First-principles data

Crystal  Space group  System  Method  Remark  Result  experiment
AcAg₂BS₄  I222  -1.2% uniaxial strain along [100]  DFT (r2SCAN)  -  elastic strain energy 0.658 meV per atom; uniaxial stress (tension positive) -0.880 GPa  -
La₄Pd₂Zn₂BC  I4/mmm  -2.4% uniaxial strain along [100]  r2SCAN+SOC  -  N(E) within ~0.2 eV of EF 0.581 states/eV per atom; elastic strain energy 2.300 meV per atom; uniaxial stress (tension positive) -1.273 GPa  -
BaMnFeP₂  I-4m2  -  DFT (PBEsol)  -  highest phonon frequency at q = 0 for the cell used in the calculation 422.3 cm^-1; largest on-site spin moment 0.868 μB  -
Mg₂ScSn  P4/mmm  at 2 GPa  DFT (r2SCAN)  -  mean atomic volume 21 Å3/atom  -
rutile-type iridium oxide  -  -  rev-vdW-DF2  -  mean atomic volume 11 Å3/atom  volume 10.68 Å³/atom (diffraction)
Ti2ZnAl  P4/mmm  -  DFT (PBEsol)  -  elastic constant C13 99.24 GPa; elastic constant C33 166.3 GPa; elastic constant C44 113.3 GPa; Drude plasma energy ħω_p averaged over directions 4.107 eV; free-carrier plasma energy in the ab plane 4.514 eV; Drude plasma energy ħω_p along the c axis 3.138 eV  -
MgZn₆Se₆Te  R3m  -  PET-OMat-S+D3(BJ) (machine-learned potential)  without LO-TO splitting  maximum zone-center phonon frequency (no LO-TO splitting) 343 cm^-1  -
BaPdSbO₆  P312  -  r2SCAN+rVV10  -  N(E) within ~0.2 eV of EF 0.780 states/eV per atom  -
TiV₂TaC₄  R3m  -  SOGGA11  -  mean atomic volume 10 Å3/atom  -
MgV₂Se₄  C2/m  -  SOGGA  -  enthalpy of formation -0.9 eV atom⁻¹  -
W₃Pt₆Co₂Cu  Cmmm  -  SevenNet-l3i5 (machine-learned potential)  -  enthalpy of formation -0.2 eV atom⁻¹  -
stannite-type copper manganese tin selenide  -  -1% biaxial strain in the (001) plane  DFT (r2SCAN)  -  out-of-plane strain normal to (001) 1.298 %  -